Pd<sub>2</sub>AuIn<sub>4</sub> [C2/m] | r2SCAN | V/N 21.6 Å³ per atom
RbICl6 [R-3m] | r2SCAN (remark: doubtful: two programs disagree under PBEsol) | V/N 31.1 Å³ per atom
Sr<sub>2</sub>Cu<sub>3</sub>O<sub>5</sub> [Cmmm], +0.8% uniaxial deformation along [100] | PBEsol | V/N 13.0 Å³ per atom
Ta<sub>3</sub>In<sub>2</sub> [R-3m], P = 2 GPa | r2SCAN | V/N 19.0 Å³ per atom
A15 Mo<sub>3</sub>Pt [Pm-3n], P = 10 GPa | r2SCAN | V/N 15.0 Å³ per atom; vs measured: Mo3Pt (Pm-3n) at ambient pressure: volume 15.50 Å³/atom (diffraction)
NaOH [R3m] | BLYP | V/N 11.0 Å³ per atom; vs measured: NaOH (P21/m): volume 10.98 Å³/atom (diffraction)
Ca2TiRh3 [R-3m], +1.2% biaxial strain in the (11-20) plane | PBEsol | V/N 18.0 Å³ per atom
Ba<sub>2</sub>BiI [P4/mmm] | TM | V/N 44.1 Å³ per atom
In2Pb [Fm-3m] | r2SCAN | V/N 32.8 Å³ per atom
PtTaF6 [C2/m] | rev-vdW-DF2 | V/N 15.2 Å³ per atom
Y<sub>2</sub>Pd<sub>5</sub>Si<sub>2</sub> [P4/mmm] | rev-vdW-DF2 | V/N 17.0 Å³ per atom
NiCu<sub>10</sub>Al<sub>3</sub> [P3m1], P = 12 GPa | PBEsol | V/N 11.2 Å³ per atom
PuGa3 [Pm-3m] | TM | V/N 18.2 Å³ per atom
La2Ir4GeSi3 [P-4m2] | PET-OMat-S (machine-learned potential) | V/N 18.1 Å³ per atom
PbMgSSe [R-3m] | r2SCAN | V/N 23.4 Å³ per atom
Pb2ZnGe2O7 [P-421m], at 9 GPa | PBEsol | V/N 13.7 Å³ per atom